{"compound": "alpha-cristobalite SiO2", "space_group": "P41212", "system": "+2.4% uniaxial strain along [100]", "method": "non-SCC DFTB (tight binding)", "cell volume per atom [Å³/atom]": 13.9, "observed": "unstrained SiO2 (P41212): volume = 14.40 Å³/atom (338 K, diffraction)"}
{"compound": "RuNiGe2", "space_group": "P21/m", "system": "biaxially strained by +2.4% in the (001) plane", "method": "PBEsol", "maximum distance from Ni to its first-shell neighbors [Å]": 2.560, "ε_zz (z normal to the (001) plane) [%]": -2.370}
{"compound": "VSnS4", "space_group": "P3m1", "method": "PET-OMat-S+D3(BJ) (machine-learned potential)", "G_Hill [GPa]": 19.57, "Young's modulus E in the Hill approximation [GPa]": 49.78, "elastic constant C11 [GPa]": 115.8, "elastic constant C12 [GPa]": 31.16, "elastic constant C13 [GPa]": 11.79, "elastic constant C33 [GPa]": 38.60}
{"compound": "ScMn5Sn2C2", "space_group": "I4/mmm", "method": "r2SCAN", "magnetization M [μ_B/atom]": 1.78}
{"compound": "PdPt2", "space_group": "P63/mmc", "method": "PBE", "DOS near E_F (about ±0.2 eV) [states/eV per atom]": 1.776}
{"compound": "alpha-tungsten diphosphide", "method": "WC", "DOS near E_F (about ±0.2 eV) [states/eV per atom]": 0.294}
{"compound": "Ni2PdSn", "space_group": "Fm-3m", "system": "in the unit cell of Ni2CuSn", "method": "optB88-vdW", "magnetization M [μ_B/atom]": 0.00}
{"compound": "YNbO4", "space_group": "Cmmm", "system": "at 5 GPa", "method": "PBE", "calculated direct band gap [eV]": 2.462, "observed": "YNbO4 (C2/c): optical gap = 4.4 eV (at an unstated temperature, from Tauc plots of transmittance, on a single crystal)"}
{"compound": "O1-NiO2", "space_group": "P-3m1", "system": "+0.5% biaxial strain in the (0001) plane", "method": "PBE0", "calculated direct band gap [eV]": 3.095}
{"compound": "fluorite-type PtGa2", "method": "MACE-MPA-0 (machine-learned potential)", "bulk modulus B [GPa]": 90}
{"compound": "CaCo2PAs", "space_group": "I4mm", "method": "PW91", "DOS near E_F (about ±0.2 eV) [states/eV per atom]": 0.553, "spin polarisation near the Fermi level [%]": 28.67, "maximum spin magnetic moment on a single atom [μ_B]": 0.533}
{"compound": "Ga2TeSe", "space_group": "P3m1", "system": "biaxially strained by +0.8% in the (0001) plane", "method": "LDA", "remark": "doubtful: the gap is so narrow that the bands may be crossed or inverted", "calculated direct band gap [eV]": 0.119, "observed": "GaTe0.5Se0.5 (alloy, monoclinic, C2/m): band gap = 1.8 eV (nanostructure, photoluminescence)"}
{"compound": "InGaAsSb", "space_group": "Pmm2", "system": "-2.4% biaxial strain in the (001) plane", "method": "PBE", "strain energy E_s [meV atom⁻¹]": 8.324, "average in-plane stress (σ_xx + σ_yy)/2 (tensile > 0) [GPa]": -1.877}
{"compound": "Cd3Hg3SeTe5", "space_group": "Cm", "method": "Stillinger-Weber (force field)", "lowest zone-center optical phonon frequency (negative if imaginary) [cm^-1]": 37.08}
{"compound": "GeSiO4", "space_group": "C2221", "method": "revPBE", "remark": "doubtful: it includes the strain energy of another functional's geometry", "enthalpy of formation [eV per atom]": -2.00}
{"compound": "ZrO2", "space_group": "P42/nmc", "system": "+1.5% uniaxial strain along [001]", "method": "PET-OMat-S (machine-learned potential)", "remark": "without LO-TO splitting", "highest-frequency Γ mode without LO–TO splitting [cm^-1]": 621, "observed": "unstrained ZrO2 (tetragonal, P42/nmc): highest zone-centre phonon = 648 cm⁻¹ (powder, Raman spectroscopy)"}
{"compound": "Li5MnF8", "space_group": "Cmmm", "method": "r2SCAN", "calculated k-mesh bandgap (can be wider than the actual bandgap, values under 0.1 eV given as 0) [eV]": 1.16}
{"compound": "Hf3ZrSi4S4", "space_group": "I4mm", "system": "biaxially strained by +0.8% in the (100) plane", "method": "PBE", "cell volume per atom [Å³/atom]": 17.1}
{"compound": "rhombohedral lanthanum aluminum oxide", "space_group": "R-3c", "method": "GW (G₀W₀@PBE)", "calculated direct band gap [eV]": 6.021, "observed": "band gap = 5.6 eV (single crystal, optical measurement)"}
{"compound": "Nb2B", "space_group": "I4/mcm", "method": "PET-OMat-S (machine-learned potential)", "enthalpy of formation [eV per atom]": -0.42}
{"compound": "TaCrP8", "space_group": "C2", "method": "PBEsol", "lattice constant a [Å]": 5.266, "unit-cell parameter b [Å]": 11.01, "c [Å]": 5.806, "mass density [g/cm³]": 5.068, "mean nearest-neighbour (NN) spacing [Å]": 2.232, "angle β between the conventional lattice vectors a and c [°]": 110.7}
{"compound": "In2Ga2P3As", "space_group": "R3m", "system": "uniaxial strain ε = +3% along [0001]", "method": "GFN1-xTB (tight binding)", "cell volume per atom [Å³/atom]": 24.8}
{"compound": "AgAlSb4O12", "space_group": "P2/m", "method": "SevenNet-l3i5 (machine-learned potential)", "enthalpy of formation [eV per atom]": -1.37}
{"compound": "ScInAl4N6", "space_group": "Cm", "system": "biaxially strained by -3% in the (001) plane", "method": "PBE", "lattice constant a [Å]": 5.491, "unit-cell parameter b [Å]": 9.551, "c [Å]": 5.268, "mass density [g/cm³]": 4.228, "mean nearest-neighbour (NN) spacing [Å]": 1.913, "shortest N–neighbor distance in the first coordination shell [Å]": 1.871}